Q: What does r²SCAN give for Ca3Mo2O7 in Cmc21, orthorhombic?
A: The density is 4.67 g cm⁻³, the signed distance to the hull of all other phases (positive above) is 44 meV per atom and the cohesion energy is 5.82 eV/atom.

Task: estimate the r²SCAN result for CoNi2 in R-3m.
Answer: density 9.21 g cm⁻³, signed distance to the hull of all other phases (positive above) 27 meV per atom, cohesion energy 4.67 eV/atom and density of states at the Fermi energy 0.93 per eV per atom

Task: estimate the r2SCANh result for Ca8PtGe15O40 in Pm, monoclinic.
Answer: atomic volume 10.8 Å³/atom

Task: estimate the HSE06+D3 result for BiCuF8 in P-1, triclinic.
Answer: maximum magnetic moment on an individual atom 1.29 μB, magnetization 0.00 T and ferromagnetic stabilization energy relative to the lowest competing magnetic order -106 meV per magnetic atom

Task: estimate the r²SCAN result for Zr3Ti3BSb2 in P-62m.
Answer: density 6.65 g cm⁻³, signed distance to the hull of all other phases (positive above) -7 meV per atom, cohesion energy 5.42 eV/atom and density of states at the Fermi energy 0.20 per eV per atom

Q: What does r²SCAN give for Ta2S in P2/c, monoclinic?
A: The atomic volume is 17.5 Å³/atom.
Measurements on Ta2S (Pbcm) find a volume of 17.35 Å³/atom (diffraction).

Task: estimate the r2SCAN+rVV10 result for LaSb3Se6 in P21/m, monoclinic.
Answer: shear modulus G 13 GPa and Young's modulus (Y) 34 GPa

Q: What does r²SCAN give for CaSc2Pt3 in P4/mmm, tetragonal?
A: The formation energy from the elements is -1.22 eV/atom.

Task: estimate the r²SCAN result for Nb15VMn15Be in R3m, rhombohedral.
Answer: theoretical E_gap 0.00 eV

Task: estimate the r²SCAN result for Ga7RuSi8O28 in P1, triclinic.
Answer: atomic volume 11.1 Å³/atom

Task: estimate the r²SCAN result for the (10-1) face of Li7AlNb2O10 in P2/c, monoclinic.
Answer: surface energy per unit area 0.92 J m-2

Q: What does r²SCAN give for MgZnS2 in Pna21, orthorhombic?
A: The density is 3.02 g cm⁻³, the signed distance to the hull of all other phases (positive above) is 23 meV per atom and the cohesion energy is 3.58 eV/atom.

Q: What does r²SCAN give for Ac2GaAlO6 in Fm-3m, cubic?
A: The mean surface energy of the equilibrium morphology is 1.46 J m-2, the Wulff area fraction of the main facet family is 49 %, the Wulff shape flatness is 1, the elongation of the equilibrium morphology is 1, the Wadell sphericity of the Wulff polyhedron is 0.98 and the formation energy E_f of 5 nm NPs is -3.149 eV/atom.

Q: What does r²SCAN give for ZrPtGa in P-62c, hexagonal?
A: The shear modulus G is 81 GPa and the Young's modulus (Y) is 210 GPa.

Q: What does HSE06 give for α-quartz GeO2 in P3221, trigonal?
A: The theoretical direct band gap is 5.58 eV, the density is 4.11 g cm⁻³ and the signed distance to the hull of all other phases (positive above) is 11 meV per atom.
When it is measured, the band gap is 6.6 eV (hexagonal, quartz type) and the density is 4.228 g/cm³ (α-quartz type, 298 K).

Task: estimate the r²SCAN result for V3AuC2 in R-3m, rhombohedral.
Answer: total magnetic moment per atom 0.00 μ_B/atom

Q: What does r²SCAN give for Ti24Ge5N21 in P-3m1, trigonal?
A: The theoretical E_gap is 0.00 eV.

Q: What does r2SCAN+rVV10 give for Ac3BiSc2S6 in Cmc21, orthorhombic?
A: The K0 is 65 GPa.

Task: estimate the PET-MAD corrected by r2SCAN+rVV10, by classical dynamics result for AgTa2S4 in P63/mmc, hexagonal (element: Ag, temperature: 600, vacancies: 0).
Answer: log Ag tracer diffusivity (or upper bound) in the defect-free crystal at 600 K -4.87 log₁₀ of cm²/s and Arrhenius barrier E_act for Ag diffusion in the ideal crystal, by MD with a DFT-corrected force field 0.21 eV

Task: estimate the r²SCAN result for the (0001) face of Rh2HfSn in P63/mmc, hexagonal.
Answer: surface energy per unit area 1.83 J m-2

Q: What does r²SCAN give for a neutral Ni-site vacancy in TaNiAl in F-43m, cubic?
A: The total magnetic moment change ΔM upon vacancy formation is 0.00 μB.

Task: estimate the r²SCAN result for Sr3PbAl2Sb2O12 in Pn-3m, cubic.
Answer: atomic volume 11.8 Å³/atom

Q: What does r²SCAN give for Ni3Ta7O20 in Cmmm, orthorhombic?
A: The atomic volume is 11.3 Å³/atom.

Task: estimate the r²SCAN result for BiIn3O6 in Ia-3, cubic.
Answer: total magnetic moment per atom 0.00 μ_B/atom